At the DFT-PBE level, SrAsFeMnO6 [R3] shows a volume of 12.3 Å³/atom. According to MACE-MPA-0 (machine-learned potential), NiAs2O6 [P-31m, no. 162] (biaxially strained by +2% in the (0001) plane) has a volume of 10.6 Å³/atom. According to DFT-PBE, hafnium niobium nitride (HfNbN2) [P-6m2, no. 187] has a volume of 11.3 Å³/atom. According to PET-MAD-S 1.6 (machine-learned potential), tantalum niobium oxide (TaNbO5) [P21/m, no. 11] (biaxially strained by +1.6% in the (001) plane) has a volume of 14.1 Å³/atom. At the PET-OMat-S+D3(BJ) (machine-learned potential) level, ordered W0.25Mo0.75S1.5Se0.5 [Pm, no. 6] (uniaxially strained by +1% along [010]) shows a volume of 18.2 Å³/atom. At the DFT-PBE level, Fe3PdN [Pm-3m] (-2.4% biaxial strain in the (001) plane) shows a volume of 11.2 Å³/atom. When K2SeBr6 (Fm-3m) is measured, the volume is 30.91 Å³/atom (diffraction). At the DFT-PBE level, cubic potassium hexabromoselenate shows a volume of 33.8 Å³/atom. In the lab, PbS (Fm-3m) shows a volume of 25.98 Å³/atom (200 K, diffraction). According to rev-vdW-DF2, PbS (lead(II) sulfide) [Cmcm, no. 63] has a volume of 26.0 Å³/atom.